Calculated properties

| Formula | Symmetry | System | Method | Remark | Result | experiment |
|---|---|---|---|---|---|---|
| B2 rhodium aluminide | Pm-3m, No. 221 | [110] axis strained uniaxially by -2% | HSE06 | - | N(E) within ~0.2 eV of E$_F$ 0.174 states/eV per atom; Fermi-surface average of v$_F$ 7.857 10⁵ m/s; energy difference ΔE with respect to the unstrained lattice 5.046 meV atom⁻¹; uniaxial stress (tension positive) -6.383 GPa | - |
| RhMnHf$_2$ | P4/mmm, No. 123 | - | r2SCAN | - | mass density 13.21 g cm⁻³; average nearest-neighbor distance 2.738 angstrom; unit cell dimension a 3.183 angstrom; lattice constant c 6.389 angstrom; mean distance between the manganese site and the 14 closest atoms 2.917 angstrom | - |
| rhombohedral barium titanate | R3m, No. 160 | - | PET-OMAD-S (machine-learned potential) | without LO-TO splitting | ω$_{max}$(Γ) 513 cm^-1 | highest zone-centre phonon 522 cm⁻¹ (single crystal, Raman scattering) |
| Al$_4$HfSc | F-43m, No. 216 | - | vdW-DF-cx | - | bulk modulus B 108 GPa | - |
| VW3CN3 | P3m1 | - | PBEsol | - | formation energy per atom -0.50 eV/atom | - |
| ClLuO<sub>4</sub>Sb<sub>2</sub> | #123 | +1.6% (100) biaxial strain | PBEsol | - | energy difference ΔE with respect to the unstrained lattice 2.995 meV atom⁻¹; direction-averaged in-plane stress σ$_{ip}$ (positive for tension) 1.957 GPa | - |
| Ga2AsSb | P4/nmm | - | PBEsol | - | Hill shear modulus 24.94 GPa; isotropic Young's modulus in the Voigt–Reuss–Hill (VRH) scheme 64.69 GPa; C11 82.93 GPa; C12 45.51 GPa; C13 39.07 GPa; C33 68.22 GPa | - |
| MoGeO$_2$ | C2/m, No. 12 | (010) in-plane biaxial strain of -2% | r2SCAN | - | unit cell dimension a 4.753 angstrom; b 2.838 angstrom; lattice constant c 6.966 angstrom; mass density 7.280 g cm⁻³; average nearest-neighbor distance 2.063 angstrom; distance from molybdenum to the closest atom in its first coordination shell 2.092 angstrom | - |